First-principles data

## MgAgZn (space group Cmcm)
r²SCAN results
volume: 17.7 Å³ per atom

## Zr3BeP2 (space group Pnma)
r²SCAN results
volume: 16.1 Å³ per atom

## Er₂PCl₂ (space group P3̄m1)
r2SCAN+D4 results
volume: 24.2 Å³ per atom

## Ba2Cd2(PO4)2(SeO3) (space group P21/c)
r²SCAN results
volume: 15.5 Å³ per atom

## Ba₂Fe₂OS₂F₂ (space group I4/mmm)
r²SCAN results
volume: 18.0 Å³ per atom
observed: volume = 18.03 Å³/atom (diffraction)

## Ag₁₆In₈Al₈OSe₃₁ (space group P1)
HSEsol results
volume: 25.2 Å³ per atom

## MgAl₂GeN₄ (space group I4̄2m)
PBE0 results
volume: 11.0 Å³ per atom

## Bi₈NiSi₇O₂₈ (space group P1)
r²SCAN results
volume: 13.6 Å³ per atom

## Al₃₂H (space group P4̄3m), spin-restricted
r²SCAN results
volume: 15.6 Å³ per atom

## Hf4Bi3Sb (space group P4mm), no spin
r2SCAN+rVV10 results
volume: 24.9 Å³ per atom

## Ca₃Cu₄Ge₄ (space group Immm)
r2SCAN+rVV10 results
volume: 17.8 Å³ per atom

## Lu24Cu23InO72 (space group P-1)
r2SCAN+U results
volume: 10.9 Å³ per atom

## V₅Se₈ (space group C2/m)
r²SCAN results
volume: 20.3 Å³ per atom

## MgNiIn (space group P6₃/mmc)
r²SCAN results
volume: 16.8 Å³ per atom

## AuScS₂ (space group R3̄m)
r²SCAN results
volume: 22.8 Å³ per atom

## beta-Dy₂B₄O₉
r²SCAN results
volume: 9.1 Å³ per atom